First-principles data

We ran SOGGA on GeNi₃PdRu₂Si₂ (No. 38) (Amm2-ordered, unlike-pair fraction 33%) and found that its density of states N(E) averaged over approximately EF ± 0.4 eV is 0.564 states/eV per atom.
When NiZn2In (P63/mmc) (on the lattice of NiZn2Al) is calculated with revTPSS, the density of states N(E) averaged over approximately EF ± 0.2 eV is 0.239 states/eV per atom.
When Fe₂InTi (No. 123) (up-up-down-down spin configuration) is calculated with r²SCAN, the net spin moment is 0.00 μB/atom.
We ran GGA-PBEsol on Ag₆Au₂Mn (No. 2) (+2% axial strain in the [100] direction) and found that its net spin moment is 0.47 μB/atom.
We ran MEAM (force field) on Ni₃Ti₂ (No. 63) (+2% axial strain in the [100] direction) (remark: doubtful: it relaxed to a cell whose proportions differ from the given one's by over 8%) and found that its strain energy Es is 0.963 meV per atom and its uniaxial stress (+ tensile, − compressive) is 1.118 GPa.
We ran GGA-PBEsol on MgVPO6 (Cm) (remark: doubtful) and found that its hole conductivity effective mass (directional harmonic mean) is 5.683 m0.
We ran r2SCANh on AlB₂O₆Y (No. 148) and found that its volume is 9.7 Å^3/atom.
In the lab, Te2Zr (P-3m1) shows a formation enthalpy of -294.1 kJ/mol (powder, 298.15 K, fluorine combustion calorimetry). When Te₂Zr (No. 166) is calculated with r²SCAN (remark: doubtful: it includes the strain energy of another functional's geometry), the formation enthalpy is -1.06 eV per atom.
When C₁₀H₁₀AgN₂S₈ (No. 2) is calculated with r²SCAN (remark: doubtful: it includes the strain energy of another functional's geometry), the formation enthalpy is 0.01 eV per atom.
As measured, C24H56BiI9N4 (P-1) has a = 8.535, b = 10.204, c = 14.076 Å (290 K, X-ray diffraction, on the paper's own axes). When C24H56BiI9N4 (P-1) (-1.5% uniaxial strain along [010]) is calculated with HSE (remark: doubtful: the cell may not be fully relaxed), the length of lattice vector a is 8.796 Å and the lattice constant c is 14.49 Å.
We ran r²SCAN on Ni3Au2CuSn2 (Pm) (+1.2% uniaxial strain along [100]) and found that its density of states N(E) averaged over approximately EF ± 0.2 eV is 0.529 states/eV per atom, its strain energy Es is 0.560 meV per atom and its uniaxial stress (+ tensile, − compressive) is 0.922 GPa.
When Cu₃O₄V (No. 164) is calculated with r2SCAN+D3(BJ) (remark: doubtful), the electron band mass is 5.28 m0.
We ran HSE on CuGaSiTe₄ (No. 82) and found that its theoretical Eg^dir is 2.152 eV, its VRH shear modulus G is 20.71 GPa, its Hill Young's modulus EH is 51.09 GPa, its C11 is 50.66 GPa, its C12 is 14.52 GPa and its C13 is 27.08 GPa.
Experimentally, Ge (Fd-3m) has a transverse speed of sound of 3.1 km/s (293 K). Experimentally, Ge (cubic, Fd-3m) has a longitudinal speed of sound of 5.295 km/s (0 K) and a Debye temperature of 366 K (300 K). Experimentally, Ge (diamond, Fd-3m) has a Poisson's ratio of 0.26 (300 K) and a Knoop hardness of 780 kgf/mm² (300 K). We ran Tersoff (force field) on hexagonal-diamond Ge and found that its C44 is 53.63 GPa, its VRH Poisson's ratio is 0.195, its hardness (Vickers, empirical estimate) is 8.770 GPa, its polycrystalline longitudinal elastic wave velocity vl is 5.362 km s⁻¹, its vt (polycrystal) is 3.301 km s⁻¹ and its ΘD (elastic) is 383.4 K.
We ran rev-vdW-DF2 on Bi₂Se₅ (No. 12) and found that its mean distance d_avg of the 3 nearest atoms from the Bi site is 2.715 Å.
We ran r²SCAN on CdMnSe₂ (No. 8) (ε_biax = -0.8% in the (001) plane) and found that its volume is 26.8 Å^3/atom.
We ran SevenNet-l3i5 (machine-learned potential) on Pb2AlNbO6 (Fm-3m) and found that its incompressibility is 169 GPa.
When CdMgSe₃Zn (No. 186) is calculated with SCAN0, the energy at which optical absorption first reaches 10 per micrometre is 4.242 eV, the reflectivity R(λ = 589 nm) is 15.26 %, the optical constant n at 589 nm is 2.282, the optical constant k at λ = 589 nm is 0.000, the optical constant n at 193 nm is 2.801 and the optical constant k at λ = 193 nm is 1.353.
When PdTl6 (P4/mmm) is calculated with HSE, the formation enthalpy is -0.07 eV per atom.
We ran HSE on Ag₂S₃Si (No. 9) and found that its theoretical Eg^dir is 2.575 eV.
Experiment gives CNb (Fm-3m) a formation enthalpy of -138.1 kJ/mol (cubic, 298 K). We ran PET-MAD-S 1.6 (machine-learned potential) on rock salt CNb and found that its formation enthalpy is -0.68 eV per atom.
When HfPb₂Se₄ (No. 139) is calculated with DFT-LDA, the theoretical E_gap is 0.26 eV.
We ran GFN1-xTB (tight binding) on MoRu8 (I4/mmm) and found that its volume is 14.6 Å^3/atom.
We ran HSE on CuGaPtSc (No. 216) (remark: doubtful: it includes the strain energy of another functional's geometry) and found that its formation enthalpy is -0.83 eV per atom.
We ran optB86b-vdW on Ag₂AlPd₄Zn (No. 123) and found that its formation enthalpy is -0.48 eV per atom.
When Cl₃CsMn (No. 221) (ε_biax = -3% in the (001) plane) is calculated with DFT-LDA, the largest local magnetic moment (spin contribution) is 4.353 μB.
When CuPd₉Sn₂ (No. 123) is calculated with r²SCAN, the theoretical E_gap is 0.00 eV.
When AgB₂LiS₄ (No. 82) (shear strain of +3.38% between the [110] and [001] directions) is calculated with r²SCAN, the electron band mass is 0.44 m0.
We ran r²SCAN on Ga₆NP₅ (No. 156) and found that its volume is 18.7 Å^3/atom.
We ran optPBE-vdW on Ta5Cr2 (R-3m) (+1.5% biaxial strain in the (0001) plane) and found that its volume is 16.7 Å^3/atom.
We ran r²SCAN on Ba2GaNbO6 (P4/mmm) (-2.4% uniaxial strain along [100], other dimensions held) and found that its min. optical phonon freq. at Γ (imag. as negative) is -131.1 cm^-1.
We ran HSE on AuInO₂ (No. 194) and found that its theoretical Eg^dir is 2.455 eV.